First-principles data

1. CdCsDySe3 [Cmcm], at the r2SCAN+rVV10 geometry: G0W0 and the Wannier-Mott model, for the lowest exciton, which may be dark or indirect (remark: with the binding by the Wannier–Mott model; 4f levels left out) computed Eg,opt 3.61 eV [experimental value: band gap = 2.57 eV (single crystal, (010) face)]
2. inverse spinel CuFe2O4 [Imma]: BLYP total magnetic moment per atom 0.13 μB per atom [experimental value: CuFe2O4 (spinel, Fd-3m): saturation moment per atom = 0.186 μB (0 K)]
3. orthorhombic Ca2Ge: PBE0 computed band-gap energy 1.34 eV
4. ZnSO4·7H2O [P212121]: RPBE computed smallest valence-to-conduction band separation at the same k-point 4.44 eV
5. cubic Heusler GaMnNi2: HSE06 hybrid DFT a 5.863 Å [experimental value: a = 5.78 Å (austenite)]
6. zircon-type O4PYb: r2SCAN+rVV10 (remark: without LO-TO splitting) ω_max(Γ) 1068 cm-1 [experimental value: highest zone-centre phonon = 1065 cm⁻¹ (295 K, micro-Raman)]
7. fct FePt: revPBE a 2.747 Å, unit-cell edge length c 3.785 Å [experimental value: a = 2.722, c = 3.7 Å]
8. skutterudite LaP12Ru4: optB88-vdW enthalpy of formation -0.69 eV atom⁻¹